Computed values

Experiment gives unstrained PbTe (Fm-3m) an electronic permittivity of 32.8 and a refractive index of 5.48 (at 18520 nm). According to LDA, rock-salt PbTe [Fm-3m] (+2.4% uniaxial strain along [001], other dimensions held) (remark: doubtful) has a mean electronic relative permittivity of 31.98 and a long-wavelength refractive index (mean over directions) of 5.655.
At the PBE level, TaV₃O₈ [Cmmm] (-1.6% biaxial strain in the (100) plane) shows a largest spin moment on one atom of 1.337 μB.
When SnO2 (P42/mnm) is measured, the volume is 11.91 Å³/atom (diffraction). At the PBE level, alpha-PbO2-type stannic oxide shows a volume of 12.4 Å³/atom.
At the PBEsol level, Ti₃GeO₈ [P3m1] (+2% biaxial strain in the (11-20) plane) shows a volume of 23.9 Å³/atom.
At the LDA level, SbNbS₄ [Cm] shows a density of states within about 0.2 eV of the Fermi level of 0.241 states/eV per atom.
According to PBEsol, an isolated sheet of ordered MoS₁.₅Se₀.₅ (remark: doubtful) has an ionization energy of 5.39 eV.
At the PET-OMAD-S (machine-learned potential) level, ordered In₀.₅Ga₀.₅N [P3m1] (-0.75% biaxial strain in the (0001) plane) shows a volume of 13.3 Å³/atom.
According to optB88-vdW, indium(II) telluride [R3m] (on the lattice of InSe) has a shear modulus (Hill average) of 18.48 GPa, a Young's modulus (Hill average) of 50.24 GPa, an elastic constant C11 of 83.71 GPa, an elastic constant C12 of 45.10 GPa, an elastic constant C13 of 44.96 GPa and an elastic constant C33 of 101.9 GPa.
At the HSE06 level, AuIn₃As₂Se₂ [P4̄m2] shows a theoretical band gap of 0.00 eV.
According to PBEsol, TiW₃Al₂C₂ [P3m1] has a density of states within about 0.4 eV of the Fermi level of 0.455 states/eV per atom.
At the LDA level, Hf₂AlTiC₄ [Pmmm] (-0.5% uniaxial strain along [100]) shows a density of states within about 0.2 eV of the Fermi level of 0.321 states/eV per atom, an energy relative to the unstrained cell of 0.310 meV/atom and a uniaxial stress, positive in tension of -1.875 GPa.
According to HSE06@PBE, BaPbO₂ [P4/mmm] has a theoretical band gap of 1.41 eV.
According to PW91, HgAs₂O₆ [P3̄1m] (+0.75% biaxial strain in the (0001) plane) has a theoretical smallest direct gap of 1.392 eV.
At the PBEsol level, Hf3Zr3AlPb [R-3] shows a density of states within about 0.4 eV of the Fermi level of 1.119 states/eV per atom.
At the PW91 level, MoSiC2 [P63mc] (+2% biaxial strain in the (0001) plane) shows a volume of 12.1 Å³/atom.
At the r²SCAN level, Cd₄SnS₃Te₂ [I4mm] (at 0.5 GPa) shows a volume of 24.4 Å³/atom.
According to PBEsol, t-tellurium (-1.2% uniaxial strain along [1-100]) has a lowest optical phonon at the zone centre (negative if imaginary) of 79.30 cm⁻¹.
According to PBEsol, ordered Sn₀.₄Ge₀.₃Si₀.₃ [R3m] has a volume of 26.4 Å³/atom.
According to PBEsol, In₇N₂P₃As₂ [Imm2] has a density of 5.576 g/cm³, a mean distance to the nearest neighbour of 2.420 Å, a lattice constant a of 4.029 Å, a lattice constant b of 4.032 Å, a lattice constant c of 39.40 Å and a mean distance from the In site to its first shell of neighbours of 2.426 Å.
According to HSE06, a sheet of AgSbBr4 has an electron affinity of 4.37 eV.
At the MACE-MPA-0+D3(BJ) (machine-learned potential) level, gadox [I4/mmm] shows a lowest optical phonon at the zone centre (negative if imaginary) of 85.86 cm⁻¹.
As measured, LaMnO3 (Pnma) at ambient pressure has a volume of 12.14 Å³/atom (diffraction). At the PBE level, lanthanum manganese oxide [Pm3̄m] (at 9 GPa) shows a volume of 11.3 Å³/atom.
At the PBE level, tetragonal perovskite lead titanium oxide (-2% biaxial strain in the (001) plane) shows a theoretical smallest direct gap of 2.737 eV.
According to BLYP, Hf₆BSnSi [P6̄] has a density of states within about 0.2 eV of the Fermi level of 0.547 states/eV per atom.
At the PBEsol level, CuZn₂GaSe₄ [R3m] (+1% biaxial strain in the (0001) plane) shows a density of states within about 0.2 eV of the Fermi level of 0.215 states/eV per atom, an energy relative to the unstrained cell of 1.659 meV/atom and a mean in-plane stress, positive in tension of 1.204 GPa.
According to rev-vdW-DF2, GaAlAsSb [P3m1] (+2% biaxial strain in the (0001) plane) (remark: doubtful: the gap is so narrow that the bands may be inverted) has a hole mass (harmonic mean over directions) of 0.134 m_e.
At the PBE level, TlAu₃S₂ [C2/m] shows a mean electron effective mass of 0.26 m_e.
In the lab, AlN (P63mc) shows a volume of 10.43 Å³/atom (diffraction). At the rVV10 level, AlN [F-43m] shows a volume of 10.8 Å³/atom.
According to PET-OMat-S (machine-learned potential), AgAu₂Sn [Pmm2] (+2.4% uniaxial strain along [010]) has a volume of 19.7 Å³/atom.
According to MACE-MPA-0 (machine-learned potential), KS₃I [R3m] has a volume of 37.1 Å³/atom.
At the PBE level, ordered Mg₀.₅Zn₀.₅O [R3m] (at 12 GPa) shows a lowest optical phonon at the zone centre (negative if imaginary) of 103.0 cm⁻¹ and a mean electronic relative permittivity of 3.702.
At the PBE level, Na₂TaNbO₆ [R3̄] (remark: doubtful) shows a hole mass (harmonic mean over directions) of 3.545 m_e.